Calculated properties

Task: estimate the r2SCAN result for triclinic Zr3Er4O12(20-1) surface (P-1, no. 2).
Answer: surface energy σ 1.2 J m⁻²

Task: estimate the r2SCAN result for triclinic Ir6Sc17CuO36 (P1, no. 1) (remark: the magnetic order is undecided).
Answer: maximum local moment m_max 0.57 Bohr magnetons, μ_0M_s 0.03 T and energy of the lowest non-ferromagnetic order relative to the ferromagnetic state 0.0 meV per magnetic atom

Q: What does r2SCAN+rVV10 give for ilmenite-type SnMgO3?
A: The electron effective mass for density of states calculations is 0.32 mₑ, the valence-band DOS effective mass is 8.88 mₑ, the minimum energy separation to the next conduction band for states near the CBM is 3.20 eV, the smallest principal value of the conduction-band effective mass tensor is 0.32 mₑ, the largest principal value of the conduction-band effective mass tensor is 0.34 mₑ and the abs(Ec↑ − Ec↓) is 0.00 eV.

Q: What does the study of adsorption in HSE06+D4 (starting from r2SCAN's structures) give for the (01-12) surface plane of nordenskiöldine (CaSnB2O6)?
A: The E_ads of OH (HSE06+D4) is 1.45 eV.

Task: estimate the band alignment (HSE06, as a correction to r2SCAN+rVV10) result for tetragonal Ga3CuAs2Te2(001) surface (P-4m2, no. 115).
Answer: HER driving force of conduction-band electrons at pH 7 from HSE06 0.33 eV, VBM offset below the O₂/H₂O redox level at pH 7 (HSE06) -0.48 eV and min(HER margin, OER margin) at pH = 7 (HSE06, most stable surface) -0.48 eV

Q: What does r2SCAN give for cubic Al2Co (Fm-3m, no. 225)?
A: The average volume per atom is 15 A^3/atom.

Q: What does r2SCAN give for Ba5MgIr4O18 (P1)?
A: The average volume per atom is 15 A^3/atom.

Q: What does r2SCAN give for a neutral O vacancy in LuTiTaO6 (Pna21) (O-rich)?
A: The formation energy is 6.3 eV.

Task: estimate the r2SCAN result for triclinic VZr8Y7N16 (P-1, no. 2).
Answer: net magnetic moment μ 0.0 μB per atom

Q: What does r2SCAN+U give for MnCr8Hf7F48 (P-1) (remark: the magnetic order is undecided)?
A: The net magnetic moment μ is 0.5 μB per atom.

Task: estimate the r2SCAN+rVV10 result for orthorhombic W2TeS3 (Imm2, no. 44).
Answer: average volume per atom 21 A^3/atom

Task: estimate the r2SCANh result for monoclinic Nb7TaSn8O28 (Cm, no. 8).
Answer: E_f -2.3 eV atom⁻¹

Q: What does r2SCAN+D4 give for Sb2Si3O9 (P63/m)?
A: The lowest optical phonon frequency ω_opt(Γ) is 81 cm⁻¹, the max. Gamma-point phonon frequency (incl. LO/TO splitting) is 1127 cm⁻¹ and the out-of-plane static relative permittivity εr is 6.05.

Task: estimate the r2SCAN result for N at an interstitial site (N_i) in orthorhombic CuMg2Sc (Cmcm, no. 63).
Answer: E_bind (single N interstitial) 2.37 eV, V(host + one N atom) − V(host) 0.0 Å3 and ΔM_tot of the cell on adding one N atom 0.00 Bohr magnetons

As measured, V3TlO8 (P21/m) has a volume of 13.55 Å³/atom (diffraction).
Task: estimate the HSE06 result for monoclinic V3TlO8 (P21/m, no. 11).
Answer: average volume per atom 15 A^3/atom

Task: estimate the r2SCAN+rVV10 result for trigonal MnZn4S5 (P3m1, no. 156).
Answer: shear modulus 30 GPa and modulus of elasticity 79 GPa

Q: What does r2SCAN give for NdZn (Pm-3m) (remark: 4f moments left out)?
A: The net magnetic moment μ is 0.0 μB per atom.

Q: What does r2SCAN+rVV10 give for monoclinic CdTlLiSe3 (Cm, no. 8)?
A: The bulk modulus K is 38 GPa.

Task: estimate the HSEsol result for monoclinic Sn8Pb7LiTe16 (Cm, no. 8).
Answer: ρ_calc 7.29 g/cm3 and energy relative to the most stable decomposition products 13 meV per atom

Task: estimate the r2SCAN result for triclinic CaAsP2 (P-1, no. 2).
Answer: E_f -0.7 eV atom⁻¹

Task: estimate the r2SCAN result for Heusler SnNi2Li.
Answer: ρ_calc 7.69 g/cm3, energy relative to the most stable decomposition products 20 meV per atom, cohesive energy 3.76 eV atom⁻¹ and N(EF) 0.57 per eV per atom

Q: What does r2SCAN give for a neutral Ru vacancy in WRu3 (P63/mmc) (Ru-rich)?
A: The formation energy is 2.8 eV.

Experimentally, HgS (α (cinnabar), P3121) has a bulk modulus of 19.4 GPa (298 K).
Q: What does r2SCAN+rVV10 give for wurtzite HgS?
A: The bulk modulus K is 62 GPa.

Task: estimate the an estimate of Ce³⁺'s light (r2SCAN+U ΔSCF and a learned potential's force constants) result for orthorhombic SrSCl (Cmce, no. 64).
Answer: estimated Ce³⁺ Stokes shift 0.12 eV and estimated PL linewidth of each Ce(III) doublet component at T = 300 K 136 meV